{"formula": "niobium dioxide", "sg": "Pnma", "case": "using the VO2 cell parameters", "xc": "PBE+U", "electronic DOS in a window of about ±0.4 eV centered on the Fermi energy [states/eV per atom]": 0.284}
{"formula": "alpha-iron", "experiment": "saturation moment per atom 2.219 μB (bcc)", "xc": "LDA", "net magnetic moment μ [μB/atom]": 2.19}
{"formula": "W3MoSe6Te2", "sg": "Pm", "xc": "PBE+D3(BJ)", "unit-cell edge length a [Å]": 5.765, "lattice parameter b [Å]": 3.334, "c-axis lattice parameter [Å]": 13.12, "ρ_calc [g/cm³]": 9.068, "⟨dNN⟩ [Å]": 2.565, "lattice angle β of the conventional cell [deg]": 90.02}
{"formula": "MnFe4Pt2Ni3", "sg": "P4mm", "xc": "GGA-PBE", "volume [Å^3/atom]": 12.7}
{"formula": "Bi2IrFeO6", "sg": "P4mm", "xc": "GGA-PBE", "E_form [eV/atom]": -0.88}
{"formula": "Al4Se3S", "sg": "P3m1", "case": "-0.5% biaxial strain in the (0001) plane", "xc": "PBE+D3(BJ)", "volume [Å^3/atom]": 23.5}
{"formula": "ZnMgO2", "sg": "P4/nmm", "xc": "GGA-PBE", "remark": "doubtful", "volume [Å^3/atom]": 14.7}
{"formula": "bismuth telluroiodide", "sg": "P63mc", "experiment": "BiTeI (trigonal layered ambient-pressure phase, P3m1): highest zone-centre phonon 150 cm⁻¹ (single crystal, polarised Raman spectroscopy)", "xc": "r2SCAN+D3(BJ)", "remark": "without LO-TO splitting", "highest-frequency Γ mode without LO–TO splitting [1/cm]": 157}
{"formula": "ScBa2NbO6", "sg": "P4/mmm", "xc": "MACE-MPA-0 (machine-learned potential)", "lowest ω_opt(Γ) (< 0 if imaginary) [1/cm]": -181.7}
{"formula": "Sn3Ge5", "sg": "Cm", "case": "+6.75% shear strain between [010] and [100]", "xc": "GGA-PBE", "electronic DOS in a window of about ±0.2 eV centered on the Fermi energy [states/eV per atom]": 0.184, "strain energy [meV/atom]": 8.954, "shear stress [GPa]": 1.505}
{"formula": "Ga2AlAs2Sb", "sg": "P3m1", "xc": "r²SCAN", "VRH shear modulus G [GPa]": 41.39, "Hill Young's modulus EH [GPa]": 102.9, "C11 [GPa]": 128.9, "C12 [GPa]": 38.84, "C13 [GPa]": 31.83}
{"formula": "lead zirconate", "sg": "Amm2", "case": "+1.6% biaxial (010) strain at constant perpendicular cell length", "xc": "LDA", "electron effective mass m* [m_e]": 0.34}